calcite-type GaBO3 (R-3c, #167) by DFT (r2SCAN) => unit-cell edge length a 4.572 Å, cell parameter along the c axis 14.20 Å, mass per unit volume 4.982 g/cm³, mean NN distance 1.500 Å, shortest Ga–X distance (X in the first shell) 1.992 Å, largest Ga–ligand distance in the first coordination shell 1.992 Å [expt.: a = 4.571, c = 14.192 Å (single crystal, 293 K, single-crystal X-ray diffraction)]
Cu3Co (Cmmm, #65), +3% biaxial (001) strain at constant perpendicular cell length by MEAM (force field) => ΔE vs. the undeformed cell 22.23 meV/atom, mean in-plane stress σ∥ (positive = tensile) 9.315 GPa
Ga4As3Bi (Pmm2, #25), under biaxial strain of +0.75% in the (001) plane by PBE+D3(BJ) => electronic density of states near the Fermi level (within about 0.2 eV) 0.014 states/eV per atom
In2PBi (R3m, #160) by PET-MAD-S 1.6 (machine-learned potential) => mean atomic volume 31.6 Å^3/atom
Ag7Au (Pmm2, #25) by MACE-MPA-0 (machine-learned potential) => bulk elastic modulus 84 GPa
CSi3 (C2, #5) by PET-MAD-S 1.6 (machine-learned potential) => mean atomic volume 14.8 Å^3/atom
Zn4CdSe5 (I-4m2, #119), under biaxial strain of -2% in the (100) plane by PBE+D3 => mean atomic volume 23.5 Å^3/atom
Ga3InP4 (R3m, #160), +3% biaxial (0001) strain at constant perpendicular cell length by hybrid DFT (HSE06) => calculated smallest valence-to-conduction band gap at the same k-point 1.638 eV
MoNbS4 (P-6m2, #187), +1.5% axial strain in the [11-20] direction by PBE+D3(BJ) => strain averaged over the two transverse directions -0.287 %
InCsO2 (P6_3/mmc, #194), pressure: 4 GPa by GW (G0W0 from PBE) => calculated smallest valence-to-conduction band gap at the same k-point 3.587 eV
BiCoTi (F-43m, #216) by PET-OMat-S (machine-learned potential) (remark: without LO-TO splitting) => maximum zone-center phonon frequency (no LO-TO splitting) 229 cm-1
GeSi2O6 (C2, #5), +2% axial strain along [001] at fixed cross-section by DFT (PBE) (remark: without LO-TO splitting) => maximum zone-center phonon frequency (no LO-TO splitting) 1089 cm-1